| Crystal | Symmetry | Functional | Result | experiment |
|---|---|---|---|---|
| CaMg2Sb2 | P-3m1, trigonal | PBE+D3 | average volume per atom 28.5 A^3/atom | volume = 28.51 Å³/atom (diffraction) |
| K3NaCrCl6 | R-3m | SCAN | net spin moment 0.36 μ_B/atom | - |